compound	symmetry	case	functional	remark	highest-frequency Γ mode without LO–TO splitting [1/cm]	expt.
4H-ZnS	P63mc	+1.6% biaxial strain in the (0001) plane, other dimensions held	DFT-PBE	without LO-TO splitting	314	unstrained ZnS (F-43m): highest zone-centre phonon = 276.9 cm⁻¹ (inelastic neutron scattering at room temperature)
Pb2GeSn	No. 156	-	DFT-PBE	without LO-TO splitting	177	-
InAl5	No. 10	-	MACE-MPA-0 (machine-learned potential)	without LO-TO splitting	250	-
KLiHfN2	No. 115	-	PET-OMat-S (machine-learned potential)	without LO-TO splitting	600	-
PbSi2C3	Imm2	+2.4% uniaxial strain along [010], other dimensions held	PET-MAD-S 1.6+D3(BJ) (machine-learned potential)	without LO-TO splitting	807	-
Sb2Te3	-	sheet, +1.5% biaxial strain in its plane	DFT-PBE	without LO-TO splitting	164	-
B2NP	No. 187	-	DFT (LDA)	without LO-TO splitting	1359	-
CsCdF3 (caesium cadmium fluoride)	No. 221	at the lattice parameters of CsPbF3	DFT-PBE	doubtful; without LO-TO splitting	163	-
CsCl-type IrGa	Pm-3m	-	DFT-r2SCAN	without LO-TO splitting	173	-
Pb2SSe	No. 156	-	DFT-PBE	without LO-TO splitting	148	-
beta-lithium aluminide	No. 227	(001)-plane biaxial strain: +1.5%	revPBE	without LO-TO splitting	379	-
InSe (indium(II) selenide)	-	two-dimensional crystal	DFT-PBE	without LO-TO splitting	217	-